BaV6O11 (P63/mmc) by vdW-DF2 => site-resolved spin magnetic moment of V 1.36 Bohr magnetons
Co3V (P6_3/mmc, No. 194) by PBEsol => site-resolved spin magnetic moment of V 0.00 Bohr magnetons, site-resolved spin magnetic moment of Co 0.00 Bohr magnetons
Heusler Ni2VSn (Fm-3m) by r²SCAN+D3 => site-resolved spin magnetic moment of V 1.52 Bohr magnetons
calcite-type VBO3 (R-3c) by HSE06+D3 => site-resolved spin magnetic moment of V 1.59 Bohr magnetons
A15 V3Ge (Pm-3n) by BEEF-vdW => site-resolved spin magnetic moment of V 0.00 Bohr magnetons
Au2V (Cmcm, No. 63) by r²SCAN+rVV10 => site-resolved spin magnetic moment of V 2.17 Bohr magnetons
cubic V3Si by MS2 => site-resolved spin magnetic moment of V 0.15 Bohr magnetons
LaVI5O16 (P21/c) by LDA => site-resolved spin magnetic moment of V 0.61 Bohr magnetons
D8m V5Si3 by AM05 => site-resolved spin magnetic moment of V 0.00 Bohr magnetons
VCl3 (R-3, No. 148) by r²SCAN+rVV10 => site-resolved spin magnetic moment of V 1.72 Bohr magnetons
MoPt2-type VPt2 (Immm) by vdW-DF2 => site-resolved spin magnetic moment of V 0.00 Bohr magnetons
corundum-type V2O3 (R-3c, No. 167) by HSE06+D3 => site-resolved spin magnetic moment of V 1.46 Bohr magnetons; vs experiment: ordered moment 1.2 μB (for V)
V2NaO4 (C2/c, No. 15) by LDA => site-resolved spin magnetic moment of V 0.00 Bohr magnetons
α′-V2NaO5 by r²SCAN => site-resolved spin magnetic moment of V 0.36 Bohr magnetons
1T-VCl2 by PBE+U => site-resolved spin magnetic moment of V 2.50 Bohr magnetons
Sr2V3O18Se5 (Pnma, No. 62) by HSE06 => site-resolved spin magnetic moment of V 0.70 Bohr magnetons
C15 HfV2 (Fd-3m) by vdW-DF-cx => site-resolved spin magnetic moment of V 0.00 Bohr magnetons
V4O7 (P-1, No. 2) by optB88-vdW => site-resolved spin magnetic moment of V 1.25 Bohr magnetons
lacunar spinel V4GaSe8 (F-43m, No. 216) by B3LYP => site-resolved spin magnetic moment of V 1.82 Bohr magnetons
V2CAs (P63/mmc) by r²SCAN+D3 => site-resolved spin magnetic moment of V 0.00 Bohr magnetons
AlV4S8 (F-43m) by BEEF-vdW => site-resolved spin magnetic moment of V 1.11 Bohr magnetons
full-Heusler VRu2Si by revPBE+D3 => site-resolved spin magnetic moment of V 0.77 Bohr magnetons
V6O13 (C2/m, No. 12) by PBE0 => site-resolved spin magnetic moment of V 0.83 Bohr magnetons, site-resolved spin magnetic moment of O 0.24 Bohr magnetons
cubic V4GaS8 by vdW-DF3-opt2 => site-resolved spin magnetic moment of V 0.16 Bohr magnetons; vs experiment: V4GaS8 (rhombohedral lacunar spinel, R3m): ordered moment 0.22 μB (for V, 1.5 K, powder neutron diffraction)
rock-salt VN (Fm-3m, No. 225) by optB88-vdW => site-resolved spin magnetic moment of V 0.00 Bohr magnetons
V (Im-3m) by revTPSS => site-resolved spin magnetic moment of V 0.00 Bohr magnetons
Magnéli phase V5O9 by AM05 => site-resolved spin magnetic moment of V 1.19 Bohr magnetons
C40 VSi2 (P6_422, No. 181) by OFR2 => site-resolved spin magnetic moment of V 0.00 Bohr magnetons
D022 Al3V (I4/mmm, No. 139) by PBE+D3 => site-resolved spin magnetic moment of V 0.00 Bohr magnetons
SnVRh2 (I4/mmm, No. 139) by r²SCAN => site-resolved spin magnetic moment of V 1.81 Bohr magnetons
Ru2VGe (Fm-3m) by vdW-DF-cx => site-resolved spin magnetic moment of V 0.87 Bohr magnetons
Pb2V3O18Se5 (Pnma, No. 62) by LAK => site-resolved spin magnetic moment of V 0.73 Bohr magnetons